hexagonal La2ZnNiSb2 (No. 187)
functional: DFT-PBEsol
density of states within about 0.2 eV of the Fermi energy: 0.800 states/eV per atom
Voigt–Reuss–Hill shear modulus: 37.90 GPa
Young's modulus (Voigt–Reuss–Hill average): 97.98 GPa
c11: 139.6 GPa
c12: 81.66 GPa
c13: 48.87 GPa

hexagonal TaTi2C (No. 194)
functional: WC
density of states within about 0.2 eV of the Fermi energy: 0.934 states/eV per atom

cubic MgScCu2 (No. 225)
functional: rSCAN
density of states within about 0.2 eV of the Fermi energy: 0.622 states/eV per atom
avg. Fermi velocity v_F: 5.387 10⁵ m/s

orthorhombic PtAsS (No. 31)
functional: HSE03+SOC
density of states within about 0.2 eV of the Fermi energy: 0.515 states/eV per atom

hexagonal MoN (No. 194), +1.2% isotropic strain within the (10-10) plane
functional: DFT-HSE06
density of states within about 0.2 eV of the Fermi energy: 0.284 states/eV per atom
elastic strain energy: 7.445 meV/atom
avg. in-plane stress (+ = tension): 9.989 GPa

hexagonal Zr3AuGa5 (No. 189)
functional: LAK
density of states within about 0.2 eV of the Fermi energy: 0.743 states/eV per atom

tetragonal AgRuAu2 (No. 119)
functional: DFT-r2SCAN
density of states within about 0.2 eV of the Fermi energy: 0.683 states/eV per atom
avg. Fermi velocity v_F: 3.467 10⁵ m/s
spin polarisation near the Fermi level: -63.09 %
max. atomic spin moment m_s: 2.127 Bohr magnetons

orthorhombic VIr (No. 63)
functional: LDA+SOC
density of states within about 0.2 eV of the Fermi energy: 0.661 states/eV per atom

Ni3Si (Pm-3m), +6.75% shear strain between [110] and [001]
functional: DFT-PBEsol
density of states within about 0.2 eV of the Fermi energy: 0.546 states/eV per atom
avg. Fermi velocity v_F: 1.550 10⁵ m/s
elastic strain energy: 21.86 meV/atom
σ_shear: 10.02 GPa

CrSnO2 (P63/mmc)
functional: BLYP
density of states within about 0.2 eV of the Fermi energy: 0.119 states/eV per atom
spin polarisation near the Fermi level: 14.53 %
max. atomic spin moment m_s: 2.807 Bohr magnetons

marcasite-type IrN2
functional: SCAN+rVV10
density of states within about 0.2 eV of the Fermi energy: 0.353 states/eV per atom

L12 MnPt3 (Pm-3m)
functional: DFT-HSE06
density of states within about 0.2 eV of the Fermi energy: 0.454 states/eV per atom
spin polarisation near the Fermi level: 18.18 %
max. atomic spin moment m_s: 4.264 Bohr magnetons
measured: ordered moment 3.6 μB (for Mn, 77 K, neutron diffraction with magnetization)

tetragonal TiZn2Si (No. 123), -2% isotropic strain within the (001) plane
functional: DFT-r2SCAN
density of states within about 0.2 eV of the Fermi energy: 0.294 states/eV per atom
avg. Fermi velocity v_F: 6.416 10⁵ m/s
elastic strain energy: 10.47 meV/atom
avg. in-plane stress (+ = tension): -6.173 GPa

tetragonal PdCu2Al (No. 123)
functional: DFT-HSE06
density of states within about 0.2 eV of the Fermi energy: 0.286 states/eV per atom
avg. Fermi velocity v_F: 9.732 10⁵ m/s

cubic ZrV4W (No. 216), fixed TiV4W cell
functional: DFT (LDA)
density of states within about 0.2 eV of the Fermi energy: 1.357 states/eV per atom

orthorhombic Ti3Ru4Cu (No. 47), fixed Ti3Ru4Al cell
functional: DFT-PBEsol
density of states within about 0.2 eV of the Fermi energy: 0.711 states/eV per atom

trigonal NiPSe (No. 156)
functional: MS2
density of states within about 0.2 eV of the Fermi energy: 0.352 states/eV per atom
avg. Fermi velocity v_F: 6.972 10⁵ m/s

WPdPt (Cmcm), +3.6% biaxial strain in the (100) plane, other dimensions held
functional: DFT (LDA)
density of states within about 0.2 eV of the Fermi energy: 0.688 states/eV per atom

tetragonal BaMnAs (No. 129)
functional: HSEsol
remark: doubtful: it relaxed to a cell whose proportions differ from the given one's by over 8%
density of states within about 0.2 eV of the Fermi energy: 0.178 states/eV per atom
spin polarisation near the Fermi level: -76.42 %
max. atomic spin moment m_s: 4.345 Bohr magnetons

tetragonal Mg4Au3Ga (No. 123)
functional: rVV10
density of states within about 0.2 eV of the Fermi energy: 0.294 states/eV per atom

TaTiN (P4/nmm)
functional: DFT-r2SCAN
density of states within about 0.2 eV of the Fermi energy: 0.785 states/eV per atom

trigonal V2Fe (No. 164), fixed V2Ru cell
functional: v2-sregTM
density of states within about 0.2 eV of the Fermi energy: 0.569 states/eV per atom

tetragonal NbW7 (No. 123)
functional: DFT-HSE06
remark: doubtful
density of states within about 0.2 eV of the Fermi energy: 0.310 states/eV per atom

cubic LiCu2Si (No. 225), pressurized to 10 GPa
functional: DFT (LDA)
density of states within about 0.2 eV of the Fermi energy: 0.202 states/eV per atom
avg. Fermi velocity v_F: 11.24 10⁵ m/s

WIr4Al5 (P4/mmm)
functional: DFT (LDA)
density of states within about 0.2 eV of the Fermi energy: 0.439 states/eV per atom

monoclinic Cu2HgSnSTe2Se (No. 8)
functional: r²SCAN+rVV10
density of states within about 0.2 eV of the Fermi energy: 0.076 states/eV per atom

monoclinic ordered ZnGa0.5Al0.5 (No. 12)
functional: DFT (LDA)
density of states within about 0.2 eV of the Fermi energy: 0.297 states/eV per atom
avg. Fermi velocity v_F: 13.55 10⁵ m/s

monoclinic Pd5Al (No. 12)
functional: optB86b-vdW
density of states within about 0.2 eV of the Fermi energy: 0.824 states/eV per atom

cubic Pd7Sb (No. 225)
functional: HSEsol
density of states within about 0.2 eV of the Fermi energy: 0.749 states/eV per atom
Voigt–Reuss–Hill shear modulus: 28.96 GPa
Young's modulus (Voigt–Reuss–Hill average): 82.77 GPa
c11: 205.1 GPa
c12: 189.8 GPa
c44: 64.48 GPa

rhombohedral PbSc2RuO6 (No. 146), +2% isotropic strain within the (0001) plane
functional: PBEsol+SOC
density of states within about 0.2 eV of the Fermi energy: 0.466 states/eV per atom
max. atomic spin moment m_s: 1.363 Bohr magnetons
maximum absolute m_orb over all atomic sites: 0.076 Bohr magnetons

tetragonal InP (No. 129)
functional: r²SCAN+D3(BJ)
remark: doubtful
density of states within about 0.2 eV of the Fermi energy: 0.356 states/eV per atom
avg. Fermi velocity v_F: 3.299 10⁵ m/s

tetragonal CaRh4P3 (No. 123)
functional: DFT-r2SCAN
density of states within about 0.2 eV of the Fermi energy: 0.343 states/eV per atom